Simulation summary

1. WVS4 [C2/m], sheet, 3 layers: PBE+D3(BJ) cleavage energy 0.6 J/m²
2. Sn2GeSeTe2 [P3m1]: WC calculated smallest direct gap 0.233 eV
3. orthorhombic SnPb2SiGe4 [Amm2]: PBE density of states within about 0.4 eV of the Fermi level 0.165 states/eV per atom
4. rhombohedral ScInAl2O6 [R3], neutral In on the Al site (In(Al)) (site 1 of 2), 40-atom cell, from the pure elements: PBEsol defect formation energy 4.1 eV
5. LiGaS2 [P-3m1], (10-10) surface, 15.3 Å film: PBEsol electron affinity 5.0 eV
6. monoclinic Ga3AlS6 [Cm]: HSE06 calculated band gap 2.1 eV
7. NbWSe4 [P-6m2], under -2.4% of biaxial strain in the (0001) plane: LDA density of states within about 0.4 eV of the Fermi level 0.427 states/eV per atom
8. L10 PdPt: PBEsol resistivity times mean free path, ρλ (along c) 4.512 10⁻¹⁶ Ω m²
9. orthorhombic diindium pentatelluride [Cmc21], nanosheet, 2 layers: PBE+D3(BJ) cleavage energy 0.4 J/m²
10. Hf3Se5Te [P3m1], neutral Se interstitial, 36-atom cell: PBE+D3(BJ) density of states within about 0.4 eV of the Fermi level 0.240 states/eV per atom
11. Hf3S4Se2, P-on-S substitution (P(S)) (site 3 of 4) in a sheet, 1 in 12: r²SCAN work function 6.4 eV
12. rhombohedral TiTaSi2 [R-3m], (11-20) surface, 5.4 Å film: PBE mean distance to the nearest neighbour 2.504 Å, distance between the film's outermost nuclei 3.989 Å, shortest distance between two atoms 2.406 Å
13. hexagonal NbSeTe [P63mc], nanosheet, 1 layer: PBE density of states within about 0.2 eV of the Fermi level 1.026 states/eV per atom
14. monoclinic In6P3Sb2As [Cm], (010) surface, 13.0 Å film: PBEsol electron affinity 4.2 eV
15. R8 Ge [R-3], As substituting for Ge (site 1 of 2), 1 in 32: PW91 density of states within about 0.4 eV of the Fermi level 0.209 states/eV per atom
16. orthorhombic SnSi3 [Cmcm], (001) surface, 4.0 Å film, hydrogen-capped: GLLB-SC calculated band gap 3.1 eV
17. hexagonal Ga2SeS [P-6m2], Br-on-Se substitution (Br(Se)), 1 in 8: PBE+D3(BJ) (remark: doubtful: the moment doesn't fit the electron count, so bands are partly filled on this k-mesh) net spin moment of the cell 0.555 μB, largest spin moment on one atom 0.034 μB
18. tetragonal TiVFe2 [P4/mmm], (110) surface, 4.1 Å film: PBEsol surface energy 2.6 J/m²
19. aluminum nitride, (10-10) surface, 13.5 Å film: PBE electron affinity 2.9 eV [measured: AlN (P63mc): electron affinity 1.9 eV]
20. monoclinic Ge2SiN4 [Pm]: PBE calculated widest gap near the Fermi level 2.665 eV, calculated gap between filled and empty levels 2.665 eV
21. silver, substitutional Au dopant (Au(Ag)), 1 in 27: PW91 (remark: doubtful: it includes the strain energy of another functional's geometry) substitution energy -0.2 eV
22. ε-FeSi-type nickel monosilicide, Pt-on-Ni substitution (Pt(Ni)), 1 in 16: PBE density of states within about 0.4 eV of the Fermi level 0.376 states/eV per atom
23. rhombohedral nickel monoaluminide [R-3m]: PET-OMat-S (machine-learned potential) volume 13 Å³ per atom [measured: NiAl (Pm-3m): volume 11.96 Å³/atom (diffraction)]
24. 4H-tin disulfide, nanosheet, 1 layer: PBE+D3(BJ) mean electron mass 0.38 electron masses
25. strontium nitride fluoride, (11-20)-oriented slab, about 8 Å thick ({110} on the underlying cubic axes), with H for the outermost F: HSE06 ionization potential 2.8 eV
26. orthorhombic Cu2InAl3 [Fmm2], (110) surface, 8.6 Å film: rVV10 calculated band gap 0.0 eV
27. HfZr3O8 [Amm2]: PBEsol calculated widest gap near the Fermi level 4.076 eV, calculated gap between filled and empty levels 4.076 eV
28. tetragonal Ba2TaZrO6 [P4/mmm], neutral O vacancy (V(O)) (next to 2 Zr), 30-atom cell: LDA density of states within about 0.4 eV of the Fermi level 0.258 states/eV per atom
29. trigonal magnesium bismuthide, Cu-on-Mg substitution (Cu(Mg)) (6-fold site), 1 in 18: PET-MAD-S 1.6 (machine-learned potential) substitution energy 2.1 eV
30. orthorhombic lanthanum rhodate [Pnma], Sr-on-La substitution (Sr(La)), 25% Sr: PBEsol lattice constant a 5.746 Å, lattice constant b 7.790 Å, lattice constant c 5.441 Å, mean distance from the doped site to its 8 nearest neighbours 2.573 Å, change in volume per atom -0.646 %
31. β-tin nitride [P63/m], (0001) surface, 6.9 Å film: LDA (remark: doubtful: it includes the strain energy of another functional's geometry) surface energy 1.5 J/m²
32. orthorhombic PbSn2O3 [Pmmn], nanosheet, 1 layer: rev-vdW-DF2 calculated smallest direct gap 2.494 eV